| formula | symmetry | case | theory | remark | calculated bandgap energy [eV] | lab value |
|---|---|---|---|---|---|---|
| MgNbOsAl | F-43m, #216 | - | PBE0 | - | 1.5 | - |
| orthorhombic Ba2In2O5 | - | +2% uniaxial strain along [010] | hybrid DFT (HSE06) | - | 2.2 | Ba2In2O5 (Ima2): optical gap = 2.94 eV (at an unstated temperature, by diffuse reflectance spectroscopy, on a polycrystal) |
| PbZrN2 | I-42d, #122 | - | DFT (r2SCAN) | - | 0.4 | - |
| YMnTiSn2 | I-4m2, #119 | - | PBEsol+SOC | doubtful | 0.0 | - |
| BaSrMg4O6 | C2/m, #12 | - | GW (G₀W₀@HSE06) | - | 4.5 | - |
| C7H6ClN3O4S2 | P1 | +1.5% biaxial strain in the (001) plane | r²SCAN+D3(BJ)-ATM | - | 3.7 | - |
| C8H10N2O6 | P1 | +2.4% uniaxial strain along [100], other dimensions held | mBJ | - | 4.0 | - |
| Ga2Al3NP4 | R3m, #160 | - | PBE0-1/3 | - | 2.3 | - |
| Ba3SrNb2O9 | P-3m1, #164 | +6.75% shear strain between [0001] and [11-20] | DFT-LDA | - | 2.7 | - |
| Ca3Sn2GeF18 | R32, #155 | - | hybrid DFT (HSE06) | - | 7.9 | - |
| Ca6SnSiO2 | Fm-3m, #225 | - | hybrid DFT (HSE06) | - | 0.4 | - |
| B1 YN | - | -0.75% uniaxial strain along [001] | QSGW | - | 1.3 | unstrained YN (Fm-3m): band gap = 1.5 eV |
| Ta4Cu5 | I4/mmm, #139 | - | DFT-LDA | - | 0.0 | - |
| YZrTiNi9 | R3m, #160 | - | HISS | - | 0.0 | - |
| Cd2SnSe3S | Cm, #8 | +3.6% uniaxial strain along [001] | DFT (r2SCAN) | - | 1.5 | - |
| Rb2GeClBr5 | I4mm, #107 | +2.4% biaxial strain in the (001) plane, other dimensions held | hybrid DFT (HSE06) | - | 2.3 | - |
| TaCu6Al5 | Cmmm, #65 | +2.4% biaxial strain in the (001) plane, other dimensions held | mBEEF | - | 0.0 | - |
| NaAgSe | Cmme, #67 | on the lattice of NaAgS | DD-r²SCANH | - | 3.5 | - |
| NaAlSiS4 | I-4 | - | DFT (r2SCAN) | - | 4.5 | - |
| Hf3Si | Pmmn | - | DFT (r2SCAN) | - | 0.0 | - |
| RbAgSiCl6 | P312, #149 | - | DFT-LDA | - | 2.4 | - |
| C5H7F2N5 | Pnma | - | sX-LDA | - | 4.2 | - |
| Y3Hg4Al2 | C2/m | - | hybrid DFT (HSE06) | - | 0.0 | - |
| MoHf2Se3Te3 | P3m1 | on the lattice of MoW2Se3Te3 | SG4 | - | 0.0 | - |
| Sc2BiSe | Pmmn, #59 | - | hybrid DFT (HSE06) | - | 0.0 | - |
| PbNa2GeO4 | I222 | on the lattice of PbAg2GeO4 | LDA+U | - | 2.6 | - |
| In3GaP2As2 | Amm2, #38 | - | MVS | - | 1.3 | - |
| Hf2Mn3Ni | R-3m, #166 | - | DFT (r2SCAN) | - | 0.0 | - |
| Hg6S5Te | R3, #146 | - | B3LYP | - | 0.5 | - |
| rhombohedral Lu6MoO12 | - | - | hybrid DFT (HSE06) | - | 3.6 | - |
| Zr4N3 | R3m, #160 | -1.6% biaxial strain in the (0001) plane | DFT-LDA | - | 0.0 | - |
| Cs3RbOCl2 | Immm, #71 | - | AM05 | - | 0.7 | - |